First-principles data

| crystal | symmetry | case | method | calculated band gap [eV] | measured |
|---|---|---|---|---|---|
| indium monosulfide | Pnnm, orthorhombic | sheared by +1.12% between the [010] and [100] axes | r²SCAN | 1.79 | unstrained InS (orthorhombic, Pnnm): band gap 2.11 eV (single crystal, 10 K, optical absorption) |
| Cs2ZnSi | Cmcm | -1% biaxial strain in the (001) plane | HSE06 | 1.00 | - |
| calcium yttrium iron oxide CaYFe2O5 | P4/mmm, tetragonal | constrained to the BaYFe2O5 lattice | r²SCAN | 0.00 | - |
| Zr4RuSi4 | C2/m | +1.2% shear strain between [010] and [001] | PBEsol | 0.00 | - |
| magnesium silicon nitride | Cm, monoclinic | - | HSE06 | 3.78 | MgSiN2 (Pna21): band gap 5.6 eV (X-ray emission and absorption) |
| hafnium palladium nickel silicide HfPdNi2Si4 | Pm, monoclinic | - | HSE06 | 0.00 | - |
| barium gold antimonide BaAu4Sb2 | R-3m, rhombohedral | - | PBEsol | 0.00 | - |
| silver pyrosilicate | P2/c, monoclinic | +1.5% axial strain in the [010] direction | GW (G0W0 from PBEsol) | 1.09 | - |
| intermetallic Ba5SrLa2In8 | I4/mmm, tetragonal | +1% (100) biaxial strain | HSE06 | 0.00 | - |
| HfZrB4 | P6/mmm | -3% biaxial strain in the (10-10) plane, other dimensions held | PBEsol | 0.00 | - |
| Li5PS4Cl2 | Amm2, orthorhombic | -3% axial strain in the [010] direction | LDA | 2.41 | - |
| intermetallic La2Co | R-3m, rhombohedral | constrained to the La2Rh lattice | PBEsol | 0.00 | - |
| strontium zirconium tantalum oxide Sr2ZrTaO6 | I4/m, tetragonal | - | PBEsol | 0.00 | - |
| intermetallic In4Pd6SnPb | C2/m, monoclinic | +0.5% (100) biaxial strain | HSE06 | 0.00 | - |
| zirconium platinum sulfide ZrPtS4 | C2/m, monoclinic | - | GW (G0W0 from r2SCAN) | 1.98 | - |
| C6H8As8S8 | C2/m | at 3 GPa | TASK | 0.00 | - |